{"formula": "Ruddlesden-Popper Ba2PbO4", "sg": "I4/mmm", "case": "Cl substituting for O (next to 2 Pb), 12.5% Cl", "measured": "undoped Ba2PbO4 (I4/mmm): band gap 1.45 eV (powder, diffuse reflectance)", "xc": "PBEsol+D3", "computed largest Eg near the Fermi energy [eV]": 0.538, "computed E_LUMO − E_HOMO [eV]": 0.000}
{"formula": "ordered Hg₀.₅Zn₀.₅Se", "sg": "R3m", "case": "neutral mercury-on-zinc antisite, 28-atom cell", "xc": "HSEsol", "computed largest Eg near the Fermi energy [eV]": 0.539, "computed E_LUMO − E_HOMO [eV]": 0.539}
{"formula": "AlIn₂P₃", "sg": "P3m1", "xc": "DFT-HSE06", "computed largest Eg near the Fermi energy [eV]": 2.055, "computed E_LUMO − E_HOMO [eV]": 2.055}
{"formula": "ordered AgCl₀.₅Br₀.₅", "sg": "R3̄m", "case": "zinc substituting for silver, under -1.5% of biaxial strain in the (0001) plane ({111} on the underlying cubic axes), 12.5% Zn", "xc": "r²SCAN+D3(BJ)", "computed largest Eg near the Fermi energy [eV]": 0.652, "computed E_LUMO − E_HOMO [eV]": 0.000}
{"formula": "ordered In₀.₅Ga₀.₅P₀.₇₅As₀.₂₅", "sg": "R3m", "case": "neutral phosphorus-on-arsenic antisite, 32-atom cell", "xc": "DFT-r2SCAN", "computed largest Eg near the Fermi energy [eV]": 0.733, "computed E_LUMO − E_HOMO [eV]": 0.733}
{"formula": "ordered Ge₀.₃Si₀.₇", "sg": "Cm", "case": "aluminum substituting for silicon (site 6 of 7), 1 in 21", "measured": "Ge0.3Si0.7 (alloy, amorphous): optical gap 1.55 eV (film, hydrogenated (a-Si1-xGex:H), glow discharge)", "xc": "GFN1-xTB (tight binding)", "computed largest Eg near the Fermi energy [eV]": 0.286, "computed E_LUMO − E_HOMO [eV]": 0.000}
{"formula": "tetragonal bismuth(III) oxyiodide", "sg": "P4/nmm", "measured": "band gap 1.9 eV (tetragonal, powder, UV-vis diffuse reflectance)", "xc": "HSE06@PBE", "computed largest Eg near the Fermi energy [eV]": 2.317, "computed E_LUMO − E_HOMO [eV]": 2.317}
{"formula": "HfO₂ (hafnium(IV) oxide)", "sg": "Pbca", "measured": "HfO2 (phase not stated): band gap 5.65 eV (300 K)", "xc": "DFT (LDA)", "computed largest Eg near the Fermi energy [eV]": 3.829, "computed E_LUMO − E_HOMO [eV]": 3.829}
{"formula": "orthorhombic magnesium germanium nitride", "case": "neutral missing nitrogen atom (site 1 of 2), 32-atom cell", "measured": "MgGeN2 (Pna21): band gap 4.28 eV (film, optical transmittance)", "xc": "DFT-PBEsol", "computed largest Eg near the Fermi energy [eV]": 1.453, "computed E_LUMO − E_HOMO [eV]": 0.128}
{"formula": "SnSi4Ge5", "sg": "Cm", "xc": "GFN1-xTB (tight binding)", "computed largest Eg near the Fermi energy [eV]": 0.342, "computed E_LUMO − E_HOMO [eV]": 0.342}
{"formula": "ordered Ga₀.₆Al₀.₄P₀.₈As₀.₂", "sg": "Cm", "case": "neutral hydrogen interstitial, 30-atom cell", "xc": "MS2", "computed largest Eg near the Fermi energy [eV]": 1.255, "computed E_LUMO − E_HOMO [eV]": 0.000}
{"formula": "layered hexagonal aluminium nitride", "measured": "AlN (wurtzite, P63mc): band gap 6.2 eV (298 K)", "xc": "DFT-HSE06", "computed largest Eg near the Fermi energy [eV]": 4.796, "computed E_LUMO − E_HOMO [eV]": 4.796}
{"formula": "BiNbO₄ (bismuth orthoniobate)", "sg": "P2/c", "case": "molybdenum substituting for niobium, 1 in 4", "measured": "undoped BiNbO4 (phase not stated): band gap 3.5 eV", "xc": "HSE06@PBE", "computed largest Eg near the Fermi energy [eV]": 1.330, "computed E_LUMO − E_HOMO [eV]": 1.243, "total spin magnetic moment of the cell [μB]": 1, "largest atomic spin magnetic moment [μB]": 0.730}
{"formula": "ordered Ge₀.₅Si₂.₅N₄", "sg": "I4̄", "case": "neutral missing nitrogen atom (next to 1 Ge and 2 Si), 28-atom cell", "xc": "DFT-r2SCAN", "computed largest Eg near the Fermi energy [eV]": 1.320, "computed E_LUMO − E_HOMO [eV]": 0.803}
{"formula": "NaLiTa2O6", "sg": "R3", "xc": "DFT-PBEsol", "computed largest Eg near the Fermi energy [eV]": 4.526, "computed E_LUMO − E_HOMO [eV]": 4.526}
{"formula": "Ge₂SbAsTe₅", "sg": "P3m1", "case": "iodine substituting for tellurium (next to 3 Ge and 3 Sb), 20% I", "xc": "rev-vdW-DF2", "computed largest Eg near the Fermi energy [eV]": 0.294, "computed E_LUMO − E_HOMO [eV]": 0.000}
{"formula": "WMoS3Se", "sg": "R3m", "case": "under -1.5% of biaxial strain in the (0001) plane (on the ordered crystal's own axes)", "xc": "DFT-HSE06", "computed largest Eg near the Fermi energy [eV]": 1.433, "computed E_LUMO − E_HOMO [eV]": 1.433}
{"formula": "rhombohedral tetraaluminium tricarbide", "measured": "band gap 2.0 eV (approximate value)", "xc": "rSCAN", "computed largest Eg near the Fermi energy [eV]": 1.688, "computed E_LUMO − E_HOMO [eV]": 1.688}
{"formula": "ordered MgTe₀.₅S₀.₅", "sg": "P4̄m2", "case": "neutral magnesium self-interstitial, 32-atom cell", "xc": "r²SCAN+D4", "computed largest Eg near the Fermi energy [eV]": 1.239, "computed E_LUMO − E_HOMO [eV]": 0.531}
{"formula": "Mg2SnSiN4", "sg": "I-4", "case": "neutral Sn-on-Mg antisite (site 1 of 2), 32-atom cell", "xc": "HSE06@PBE", "computed largest Eg near the Fermi energy [eV]": 2.170, "computed E_LUMO − E_HOMO [eV]": 0.634}
{"formula": "ordered Sn₀.₂Si₀.₈C", "sg": "I4̄", "case": "neutral missing silicon atom, 30-atom cell", "xc": "DFT (LDA)", "computed largest Eg near the Fermi energy [eV]": 0.823, "computed E_LUMO − E_HOMO [eV]": 0.000}
{"formula": "AlScYN₃", "sg": "P3m1", "case": "neutral yttrium-on-scandium antisite, 24-atom cell", "xc": "DFT-HSE06", "computed largest Eg near the Fermi energy [eV]": 1.373, "computed E_LUMO − E_HOMO [eV]": 1.373}
{"formula": "K₂ZrO₃ (potassium metazirconate)", "sg": "Pnma", "xc": "WC", "computed largest Eg near the Fermi energy [eV]": 3.769, "computed E_LUMO − E_HOMO [eV]": 3.769}
{"formula": "Ni₂GeO₄ (nickel orthogermanate)", "sg": "Fd3̄m", "case": "neutral hydrogen interstitial, 28-atom cell", "xc": "r²SCAN+rVV10", "computed largest Eg near the Fermi energy [eV]": 1.722, "computed E_LUMO − E_HOMO [eV]": 0.000}
{"formula": "ordered WS₁.₇₅Se₀.₂₅", "sg": "Pm", "case": "gallium substituting for tungsten (site 3 of 4), 12.5% Ga", "xc": "DFT-HSE06", "remark": "doubtful: the moment doesn't fit the electron count, so bands are partly filled on this k-mesh", "computed largest Eg near the Fermi energy [eV]": 0.556, "computed E_LUMO − E_HOMO [eV]": 0.000, "total spin magnetic moment of the cell [μB]": 0.746, "largest atomic spin magnetic moment [μB]": 0.183}
{"formula": "Sn3S2Se4", "sg": "P3m1", "xc": "PBE+D3", "computed largest Eg near the Fermi energy [eV]": 0.575, "computed E_LUMO − E_HOMO [eV]": 0.575}
{"formula": "ordered In₀.₅Ga₀.₅P", "sg": "Pmn2₁", "case": "neutral missing phosphorus atom (next to 1 Ga and 3 In), under -2.25% of biaxial strain in the (001) plane, 32-atom cell", "measured": "undoped In0.5Ga0.5P (alloy, F-43m): band gap 1.9 eV (295 K)", "xc": "DFT-PBE", "computed largest Eg near the Fermi energy [eV]": 0.403, "computed E_LUMO − E_HOMO [eV]": 0.000}
{"formula": "ordered Sr₃Al₀.₅Ga₀.₅N₃", "sg": "P6̄", "xc": "DFT-PBE", "computed largest Eg near the Fermi energy [eV]": 0.545, "computed E_LUMO − E_HOMO [eV]": 0.545}
{"formula": "Ca₂Mg₄AsBi₃", "sg": "P3m1", "case": "neutral missing bismuth atom (site 3 of 3), 30-atom cell", "xc": "HSEsol", "remark": "doubtful", "computed largest Eg near the Fermi energy [eV]": 0.996, "total spin magnetic moment of the cell [μB]": 1}
{"formula": "K₃ClI₂", "sg": "P3̄m1", "case": "tellurium substituting for iodine, 1 in 8", "xc": "r²SCAN+D3(BJ)", "computed largest Eg near the Fermi energy [eV]": 3.346, "computed E_LUMO − E_HOMO [eV]": 0.000}
{"formula": "InTaO4", "sg": "Cmmm", "case": "under +2% of biaxial strain in the (100) plane ({110} on the underlying tetragonal axes)", "xc": "mBJ", "computed largest Eg near the Fermi energy [eV]": 3.946, "computed E_LUMO − E_HOMO [eV]": 3.946}
{"formula": "ordered SnS₁.₇₅Te₀.₂₅", "sg": "R3m", "xc": "PW91", "computed largest Eg near the Fermi energy [eV]": 0.298, "computed E_LUMO − E_HOMO [eV]": 0.298}